DFT results

According to PBE, ordered InGa0.5Al0.5S3 (space group P-6m2) has a formation energy of -0.6 eV/atom.

At the SevenNet-l3i5 (machine-learned potential) level, ordered Mg1.5Zn1.5WN4 (space group Pm) shows a shear modulus (Hill average) of 42.38 GPa, a Young's modulus (Hill average) of 113.8 GPa, a Poisson's ratio (Hill average) of 0.343, a longitudinal speed of sound in a polycrystal of 5.442 km/s, a transverse speed of sound in a polycrystal of 2.661 km/s and an elastic Debye temperature of 378.6 K.

At the PET-OMat-S (machine-learned potential) level, Lu2CoAl8 (space group P4/mmm) shows a formation energy of -0.4 eV/atom.

According to MACE-MPA-0 (machine-learned potential), MgInAlO4 (space group Imma) has a bulk modulus of 157 GPa.

At the PET-OMAD-S (machine-learned potential) level, TaSiCSn (space group Cm) (at 0.5 GPa) shows a volume of 16 Å³/atom.

At the PBE+D3(BJ) level, ordered W0.5Mo0.5Se2 (space group P-3m1) (uniaxially strained by -0.5% along [11-20]) shows a lattice constant a of 3.278 Å, a lattice constant c of 25.54 Å, a density of 8.352 g/cm³, a mean distance to the nearest neighbour of 2.529 Å, a shortest distance from W to its first shell of neighbours of 2.533 Å and a longest distance from W to its first shell of neighbours of 2.537 Å.

At the PBE level, 21R-SiC (remark: doubtful: it includes the strain energy of another functional's geometry) shows a formation energy of -0.2 eV/atom. As measured, SiC (cubic, beta, F-43m) has a formation enthalpy of -65.3 kJ/mol (298.15 K).

According to revTPSS, ordered Hf0.5Ti0.5Si2 (space group F222) has a density of states within about 0.2 eV of the Fermi level of 0.347 states/eV per atom.

According to HSE06@PBE, β-NaS (space group P63/mmc) has a theoretical band gap of 2.3 eV.

According to PBEsol, TaPbSe2 (space group P-6m2) (uniaxially strained by -2% along [11-20]) (remark: without LO-TO splitting) has a highest zone-center phonon of 284 cm-1.

According to r2SCAN, Zn2Cr2SiO7 (space group P-421m) has a largest spin moment on one atom of 2.850 μB.

At the PBE level, TiMo4 (space group Fmmm) shows a volume of 16 Å³/atom.

According to PBE, V2WMoSe8 (space group P-6m2) has a magnetic moment of 0.1 μB/atom.

According to HSE03, HS (space group P41212) has a theoretical smallest direct gap of 4.654 eV.

At the PBEsol level, In2GaP3 (space group Cm) shows an electron effective mass of 0.07 m_e.

According to r2SCAN, Ga5InN6 (space group P3m1) ((0001)-plane biaxial strain: +0.5%) has a hole mass (harmonic mean over directions) of 0.600 m_e, an energy relative to the unstrained cell of 0.704 meV/atom and a mean in-plane stress, positive in tension of 1.904 GPa.

At the rev-vdW-DF2 level, AlC (space group P63/mmc) shows a lowest optical phonon at the zone centre (negative if imaginary) of 139.9 cm⁻¹.

At the MACE-MPA-0 (machine-learned potential) level, ordered In0.5Ga0.5AlS3 (space group P-3m1) (remark: without LO-TO splitting) shows a highest zone-center phonon of 453 cm-1.

According to LDA, ZrSi2O6 (space group C222) has an electron effective mass of 0.60 m_e.

At the PET-OMat-S (machine-learned potential) level, calcite-type ScBO3 (space group R-3c) (at 3 GPa) shows a volume of 10 Å³/atom. As measured, ScBO3 (R-3c) at ambient pressure has a volume of 9.93 Å³/atom (diffraction).

According to MACE-MPA-0 (machine-learned potential), ordered W0.5Mo0.5O3 (space group P21/m) has a volume of 15 Å³/atom.

At the GFN1-xTB (tight binding) level, ordered Si0.1Ge0.9 (space group Imm2) shows a lowest optical phonon at the zone centre (negative if imaginary) of 55.67 cm⁻¹.

According to PBE, 2H-CuAlO2 (space group P63/mmc) has a volume of 10 Å³/atom. Experimentally, it has a volume of 9.99 Å³/atom (diffraction).

At the PBE+D3(BJ) level, Mo3ReS6Se2 (space group Cm) (-2.25% biaxial strain in the (100) plane, other dimensions held) shows a mean distance to the nearest neighbour of 2.403 Å, a shortest distance from Re to its first shell of neighbours of 2.366 Å and a longest distance from Re to its first shell of neighbours of 2.537 Å.